At the RPBE level, ZrGe3O8 (space group C222) (+1% biaxial strain in the (001) plane) shows a theoretical smallest direct gap of 2.285 eV.

At the LDA (VWN) level, Ni3Cu3Sn2 (space group R3m) shows a theoretical band gap of 0.00 eV.

According to GGA-PBE, AuCu$_{2}$Sn$_{3}$ (space group Cm, #8) (biaxially strained by +0.75% in the (001) plane) has a volume of 21.0 Å³/atom.

At the DFT-LDA level, TiTaNb2N4 (space group P3m1) (+3% biaxial strain in the (0001) plane, other dimensions held) shows a density of states within about 0.2 eV of the Fermi level of 0.323 states/eV per atom.

At the SevenNet-0 (machine-learned potential) level, CrNbO4 (space group Cmcm) shows a bulk modulus of 85 GPa. In the lab, CrNbO4 (alloy, P42/mnm) shows a bulk modulus of 180 GPa.

According to GGA-PBEsol, In$_{2}$Ga$_{3}$AlN$_{6}$ (space group P3m1, #156) has a volume of 10.3 Å³/atom.

According to GGA-PBEsol, VS2 (space group P42/mnm) has a theoretical band gap of 0.00 eV.

According to GGA-PBE, C2SiN4 (space group Imma) (remark: doubtful: it includes the strain energy of another functional's geometry) has a formation energy of 0.77 eV/atom.

According to PET-OMat-S (machine-learned potential), PdNi$_{3}$Si$_{4}$ (space group Pm, #6) (remark: without LO-TO splitting) has a highest zone-center phonon frequency of 404 cm-1.

According to rVV10, B$_{2}$NAs (space group P-3m1, #164) has a density of 3.848 g/cm³, a mean distance to the nearest neighbour of 1.711 Å, a lattice constant a of 2.723 Å, a lattice constant c of 14.86 Å and a mean distance from the As site to its 3 nearest neighbours of 2.074 Å.

At the optB88-vdW level, TiWMo₂Se₆Te₂ (space group Cm) (ε_biax = +0.5% in the (100) plane) shows a density of states within about 0.4 eV of the Fermi level of 0.351 states/eV per atom.

At the GGA-PBEsol level, ZrNb$_{5}$N$_{6}$ (space group C2/m, #12) shows a volume of 10.7 Å³/atom.